DFT results

1. TiSiO4 [#216], substitutional aluminum impurity at the silicon site (Al_{Si}), substituted fraction x = 1/4: DFT-PBEsol substitution energy 2.55 eV
2. (100)-oriented Sr2ZrTiO6 surface [#87], 11.4 Å thick film: DFT-PBE surface energy per unit area 0.93 J/m2
3. Bi2Sb2SeS3Te2, neutral sulfur-on-antimony antisite defect (S_{Sb}) (3-fold site) in a sheet, 20-atom cell, μi = μi(pure element): DFT-PBE E_f 1.17 eV
4. (11-20)-oriented hexagonal close-packed Pt surface, 6.9 Å thick film: PW91 average DOS within approximately ±0.2 eV of the Fermi level 1.693 states/eV per atom
5. Pt2Ge [#157], neutral vacancy on the platinum sublattice (V_{Pt}) (10-fold site), 27-atom supercell, Ge-rich conditions: DFT-r2SCAN (remark: doubtful: it includes the strain energy of another functional's geometry) E_f -0.34 eV
6. PrNi2B2C [I4/mmm]: DFT-r2SCAN calculated electronic band gap 0.00 eV [observed: band gap = 0 eV (metallic, no gap)]
7. Ru2Pt [Immm], (001) surface, 4.1 Å film: DFT-PBE average DOS within approximately ±0.2 eV of the Fermi level 1.720 states/eV per atom
8. Co3Ni2Si10 [#166]: DFT (LDA) average DOS within approximately ±0.4 eV of the Fermi level 0.239 states/eV per atom
9. InAl3O6 [#146], substitutional nitrogen impurity at the oxygen site (N_{O}) (4-fold site), 4.17% N doping: DFT (LDA) net spin magnetization integrated over the cell 1 Bohr magnetons, maximum site-projected spin moment 0.610 Bohr magnetons
10. YScTa2O8 [#3]: DFT (LDA) harmonic average of the effective mass of holes over crystal directions 1.950 m₀, ΔH_mix relative to YTaO4 (P2/c) and ScTaO4 (P2/c) 26.04 meV/atom
11. (11-20)-oriented PdTeSe surface [#156], 3.9 Å thick film: DFT-PBEsol ionization potential 4.19 eV
12. InGaTe2 [#186], free-standing 2D crystal, 1L: PBE+D3(BJ) energy of cleavage 0.30 J/m2